Simulation summary

We ran DFT-LDA on cubic niobium nitride NbN (space group Fm-3m) (remark: doubtful: it includes the strain energy of another functional's geometry) and found that its formation energy is -1.4 eV/atom. In the lab, NbN (phase not stated) shows a formation enthalpy of -235.1 kJ/mol (298 K).
We ran PET-OMat-S (machine-learned potential) on CuCo2MnGe2 (space group P-3m1) and found that its lowest optical phonon at the zone centre (negative if imaginary) is 97.22 cm⁻¹.
We ran r²SCAN+D3(BJ) on GaInO3 (space group Cm) and found that its volume is 12 Å³/atom. When GaInO3 (P63/mmc) is measured, the volume is 11.42 Å³/atom (diffraction).
We ran LDA+U on cubic lithium oxide Li₂O (space group Pn-3m) and found that its calculated band gap is 2.8 eV. Measurements on Li2O (Fm-3m) find an optical gap of 6.6 eV (optical absorption).
When rhombohedral gallium phosphide GaP (space group R-3m) (+1% biaxial strain in the (11-20) plane) is calculated with AM05, the volume is 21 Å³/atom. Experiment gives unstrained GaP (F-43m) a volume of 20.24 Å³/atom (diffraction).
We ran PET-OMat-S (machine-learned potential) on monoclinic TiPtS₂Se₂ (space group C2/m) (remark: doubtful: it includes the strain energy of another functional's geometry) and found that its formation energy is -0.7 eV/atom.
When orthorhombic In₅AlSb₂As₄ (space group Pmm2) is calculated with optB88-vdW, the calculated band gap is 0.0 eV.
We ran HSE06@PBE on ilmenite-type ZnGeO₃ (space group R-3) (-1% biaxial strain in the (10-10) plane) and found that its calculated band gap is 3.9 eV.
When orthorhombic perovskite MgGeO₃ (-0.5% biaxial strain in the (001) plane) is calculated with GGA-PBEsol, the lowest optical phonon at the zone centre (negative if imaginary) is -74.12 cm⁻¹, the mean electronic relative permittivity is 4.001 and the long-wavelength refractive index (mean over directions) is 2.000. In the lab, unstrained MgGeO3 (phase not stated) shows a refractive index of 1.759 (at 589 nm, greatest principal value).
We ran GLLB-SC on hexagonal bismuth bromide BiBr₃ (space group P6₃22) (-4.5% biaxial strain in the (0001) plane, other dimensions held) and found that its hole mass (harmonic mean over directions) is 1.843 m_e.
We ran WC on tetragonal IrCo₂Ni intermetallic (space group P4/mmm) (at 4 GPa) and found that its density of states within about 0.2 eV of the Fermi level is 1.518 states/eV per atom, its mean Fermi velocity is 2.612 10⁵ m/s, its spin polarisation near the Fermi level is -32.35 % and its largest spin moment on one atom is 1.492 μB.
We ran PET-OMat-S (machine-learned potential) on 51R-SiC and found that its volume is 10 Å³/atom. In the lab, it shows a volume of 10.34 Å³/atom (51-layer polytype, diffraction).